DFT results

LaGe (F-43m) by GGA-PBEsol -> density of states within about 0.2 eV of the Fermi level 1.163 states/eV per atom, energy relative to the Cmcm structure 930.1 meV/atom
TiAl7 (Fm-3m) by GGA-PBEsol -> density of states within about 0.2 eV of the Fermi level 0.655 states/eV per atom, shear modulus (Hill average) 36.96 GPa, Young's modulus (Hill average) 98.21 GPa, elastic constant C11 139.0 GPa, elastic constant C12 73.70 GPa, elastic constant C44 40.14 GPa
AlB2-type tantalum diboride (P6/mmm, No. 191) by GGA-PBEsol -> density of states within about 0.2 eV of the Fermi level 0.326 states/eV per atom, mean Fermi velocity 8.903 10⁵ m/s, shear modulus (Hill average) 214.4 GPa, Young's modulus (Hill average) 525.7 GPa, elastic constant C11 627.5 GPa, elastic constant C12 151.0 GPa [experimental value: shear modulus = 228 GPa (powder), Young's modulus = 478 GPa (ceramic, 298 K, extrapolated to zero porosity)]
Nb4Ir3Pt (P2/m, No. 10), at 5 GPa by SG4 -> density of states within about 0.2 eV of the Fermi level 0.781 states/eV per atom
FeSi2 (iron disilicide) (Fm-3m, No. 225), +4.5% shear strain between [110] and [001] by GGA-PBEsol -> density of states within about 0.2 eV of the Fermi level 0.846 states/eV per atom, mean Fermi velocity 4.057 10⁵ m/s, energy relative to the unstrained cell 2.983 meV/atom, shear stress 1.680 GPa
SmCoGe (P4/nmm) by N12 -> density of states within about 0.2 eV of the Fermi level 2.591 states/eV per atom, spin polarisation near the Fermi level 71.15 %, largest spin moment on one atom 5.525 μB
MnCu4Hg5 (P4/mmm, No. 123), +1.2% biaxial strain in the (001) plane by OFR2 -> density of states within about 0.2 eV of the Fermi level 0.321 states/eV per atom, spin polarisation near the Fermi level -16.70 %, largest spin moment on one atom 3.998 μB
NbC (columbium carbide) (P-6m2, No. 187), -0.8% uniaxial strain along [0001] by BEEF-vdW -> density of states within about 0.2 eV of the Fermi level 0.849 states/eV per atom, mean Fermi velocity 3.498 10⁵ m/s, energy relative to the unstrained cell 1.623 meV/atom, uniaxial stress, positive in tension -5.071 GPa
W2N3Br3 (Pm) by r²SCAN+rVV10 -> density of states within about 0.2 eV of the Fermi level 0.342 states/eV per atom
Ta2WS2Se4 (P3m1, No. 156) by rev-vdW-DF2 -> density of states within about 0.2 eV of the Fermi level 0.551 states/eV per atom
phi-AgIn2 (I4/mcm), +0.5% uniaxial strain along [110] by HSE -> density of states within about 0.2 eV of the Fermi level 0.325 states/eV per atom
La3NiAl3Ge2 (P-62m, No. 189) by GGA-PBEsol -> density of states within about 0.2 eV of the Fermi level 0.557 states/eV per atom